First-principles data

[AM05] cubic ZnTe (F-43m): heat of formation = -0.41 eV atom⁻¹; vs observed: formation enthalpy -119.2 kJ/mol, or -0.6177 eV/atom (experimental value from handbooks)
[rev-vdW-DF2] 2H-WSe2, at p = 4 GPa (remark: without LO-TO splitting): highest Γ-point phonon frequency = 309 cm⁻¹; vs observed: WSe2 (P63/mmc) at ambient pressure: highest zone-centre phonon 310 cm⁻¹ (resonant Raman scattering)